Calculations on IrYF6 (R-3) with GGA-PBEsol (remark: doubtful) yield an a of 5.633 Å and a unit cell dimension c of 14.41 Å.
With PBEsol+SOC, we obtain for cubic ZnIrCrTi (F-43m, #216) (uniaxially strained by -1% along [001]) a magnetic moment of 0.73 μ_B/atom.
Calculations on 1T-Sc2CCl2 (P-3m1, #164) with HSE06+D3(BJ) yield a calculated E_g of 1.66 eV.
In experiments on unstrained Co2B (I4/mcm), the ordered moment is 0.764 μB (for Co, saturation magnetization). With SOGGA11, we obtain for tetragonal Co2B (I4/mcm, #140) (uniaxially strained by +0.5% along [110]) a near-Fermi-level density of states (DOS, window half-width ≈ 0.2 eV) of 1.157 states/eV per atom, a spin polarisation near the Fermi level of -52.08 %, a maximum local spin moment of 1.029 Bohr magnetons, an E(ε) − E(0) of 0.188 meV atom⁻¹ and a tension-positive uniaxial stress of 1.209 GPa.